Computed values

r²SCAN gives Cu2Ga3 (space group P4/mmm, #123) an atomic volume of 14.4 A^3/atom. r2SCAN+rVV10 predicts that PtSnIrS5 (space group P-1, #2) has a ΔE_f of -0.44 eV per atom. r2SCAN+rVV10 gives TiGeO3 (space group R-3, #148) a ΔE_f of -2.48 eV per atom. r2SCAN, harmonic predicts that ScGa (space group Cmcm, #63) has a lowest Γ-point optical phonon frequency (r2SCAN, negative if imaginary) of 111 cm⁻¹, a frequency of the top phonon branch at Γ at the r2SCAN level, ignoring LO-TO splitting of 241 cm⁻¹, a r2SCAN minimum phonon frequency ω_min over cell-doubling modes (< 0 if imaginary) of 67 cm⁻¹, a softest unstable phonon frequency calculated with the r2SCAN functional (negative, or 0 if there is none) of 0 cm⁻¹, a maximum phonon frequency (r2SCAN) of 246 cm⁻¹ and an avg. phonon freq. (DFT, r2SCAN) of 167 cm⁻¹. r²SCAN predicts that Zr3PbC2 (space group P63/mmc) (no spin) has a shear modulus of 95.8 GPa and a Young modulus of 236 GPa. r²SCAN predicts that HfV2 (space group I4_1/amd, #141) has a shear modulus of 35 GPa and a Young modulus of 96 GPa. r²SCAN gives Mn8Al9Ge7 (space group P4mm, #99) a calculated E_g of 0.00 eV. r2SCAN+rVV10 predicts that Mn3AlAs3 (space group Cmcm) has a maximum local magnetic moment of 3.37 μB, a μ_0M_s of 0.26 T, an absolute DOS spin polarization at E_F of 13 % and a lowest energy among non-FM spin configurations, referenced to FM of -20 meV per magnetic atom. r²SCAN predicts that Y2Fe2C (space group R-3m, #166) has a net spin moment of 0.00 μB/atom. HSE06 predicts that BeV2O6 (space group C2, #5) has a calculated E_g of 3.92 eV. r²SCAN predicts that InGe2 (space group P-3m1, #164) has a ΔE_f of 0.01 eV per atom. r²SCAN predicts that Ca2CuSe3 (space group Pnma, #62) has an atomic volume of 23.8 A^3/atom. r²SCAN predicts that Mn3AlN (space group Pm-3m, #221) has a maximum local magnetic moment of 2.90 μB, a μ_0M_s of 0.00 T, an absolute DOS spin polarization at E_F of 0.00 % and a lowest energy among non-FM spin configurations, referenced to FM of -69 meV per magnetic atom. r2SCAN+U predicts that SrMnWO6 (space group P-31c) (remark: the magnetic order is undecided) has a maximum local magnetic moment of 2.63 μB, a μ_0M_s of 0.00 T and a lowest energy among non-FM spin configurations, referenced to FM of 0.0 meV per magnetic atom. r2SCAN+rVV10 gives CoTa2S6 (space group P-1) (remark: the magnetic order is undecided) a maximum local magnetic moment of 1.00 μB, a μ_0M_s of 0.00 T, an absolute DOS spin polarization at E_F of 0.00 % and a lowest energy among non-FM spin configurations, referenced to FM of -1 meV per magnetic atom. r²SCAN gives Co2Ga (space group I4/mmm) a net spin moment of 1.08 μB/atom. r2SCAN+rVV10 gives the (010) surface of Cs3Cd2VS6 (space group C2/c, #15) a valence band maximum below the vacuum level of 4.59 eV. DD-RSH-CAM with spin-orbit coupling gives strontium dioxide (space group C2, #5) a calculated DD-RSH-CAM direct–fundamental gap difference E_g,dir − E_g of 0.17 eV. r²SCAN predicts that Ga7B3 (space group C2/m, #12) has a theoretical density of 5.19 g/cm³, an energy above the lowest-energy combination of other phases of 95 meV atom⁻¹, an E_coh per atom of 3.75 eV per atom and a density of states at the Fermi level of 0.17 per eV per atom. r²SCAN predicts that Mg5VO6 (space group R-3m, #166) has a zone-center phonon frequency shift due to spin-phonon coupling of 31 cm⁻¹ and a wavenumber of the softest optical mode at Γ across the two spin configurations of 107 cm⁻¹. r²SCAN predicts that Zr2AgB3 (space group R3m, #160) has a theoretical density of 7.02 g/cm³, an energy above the lowest-energy combination of other phases of 44 meV atom⁻¹, an E_coh per atom of 6.24 eV per atom and a density of states at the Fermi level of 0.34 per eV per atom. r²SCAN predicts that ScRuMoO6 (space group C2) has a ΔE_f of -2.26 eV per atom. r2SCAN+rVV10 gives the (11-20) surface of ZnInAsTe (space group R3m, #160) a surface energy of 0.58 J/m². PBEsol+DMFT at 600 K with a fixed double counting, paramagnetic predicts that Nb2VTeSe8 (space group P2_1/m, #11) (double counting: fixed, bands: pbesol, kelvin: 600) has a DMFT-calculated electronic gap of the paramagnet of 0.0 eV, a mass renormalisation factor within DMFT of 2.07, a γ per formula unit (DMFT) of 26.9 mJ/(mol K²), a DMFT long-time local moment along one axis in the paramagnetic state, maximum over sites of 1.07 μB and a largest equal-time local moment ⟨m_z²⟩^(1/2) from dynamical mean-field theory (DMFT) of 2.00 μB. r²SCAN predicts that Bi2O3 (space group Cmcm) has a theoretical density of 10.00 g/cm³, an energy above the lowest-energy combination of other phases of 190 meV atom⁻¹ and an E_coh per atom of 3.71 eV per atom. As measured, Bi2O3 (P21/c) has a cohesive energy of 3.5977 eV per atom (298.15 K, enthalpy of atomisation at 298 K). As measured, Bi2O3 (bismite, P21/c) has a density of 9 g/cm³. r²SCAN predicts that LiFeCr4S8 (space group P-1, #2) has a ΔE_f of -1.00 eV per atom. r2SCAN+rVV10 predicts that Hg3P2I2 (space group R-3m) has a shear modulus of 12 GPa and a Young modulus of 33 GPa. r²SCAN predicts that Ni2AlZr2N5 (space group C2/m) has a theoretical density of 5.82 g/cm³, an energy above the lowest-energy combination of other phases of 76 meV atom⁻¹ and an E_coh per atom of 5.92 eV per atom. r²SCAN predicts that the (110) surface of NaCaBiO4 (space group Pnma, #62) has a surface energy of 0.95 J/m². r2SCAN+rVV10 predicts that HgReCl6 (space group R-3) has a ΔE_f of -0.86 eV per atom. r2SCAN+U predicts that FeGaO3 (space group P63/mmc) has an incompressibility of 201 GPa. In the lab, FeGaO3 (R3c) shows a bulk modulus of 223 GPa (powder, synchrotron X-ray diffraction in a diamond anvil cell). r²SCAN predicts that Y2ZnRuO6 (space group P2_1/m, #11) has a maximum local magnetic moment of 1.16 μB, a μ_0M_s of 0.00 T and a lowest energy among non-FM spin configurations, referenced to FM of -9 meV per magnetic atom.